zinc-blende BeSe (space group F-43m), at 5 GPa / r2SCAN meta-GGA (remark: without LO-TO splitting) / highest zone-center phonon frequency 533 cm-1; vs experiment: BeSe (F-43m): highest zone-centre phonon 501 cm⁻¹ (film, Raman scattering)
Na2Te (space group Fm-3m), -3% uniaxial strain along [001], other dimensions held / DFT-LDA / energy relative to the unstrained cell 3.203 meV/atom / uniaxial stress, positive in tension -1.135 GPa
AuCu3-type Pd3Sc / PET-OMAD-S (machine-learned potential) / volume 15.4 Å³/atom; vs experiment: volume 15.50 Å³/atom (diffraction)
β-AlCo, +1% uniaxial strain parallel to [001] / r2SCAN meta-GGA / resistivity times mean free path, ρλ (along c) 17.95 10⁻¹⁶ Ω m² / energy relative to the unstrained cell 0.999 meV/atom / uniaxial stress, positive in tension 2.546 GPa
CsKH2 (space group P4/mmm) / DFT (PBEsol) / bulk modulus 12 GPa
BN (space group #187), under an applied pressure of 1.5 GPa / rev-vdW-DF2 / volume 8.6 Å³/atom; vs experiment: BN (F-43m) at ambient pressure: volume 5.91 Å³/atom (diffraction)
copper arsenide Cu2As (space group #129) / DFT (PBEsol) / bulk modulus 127 GPa
AlCOW (space group #156) / LAK / volume 11.9 Å³/atom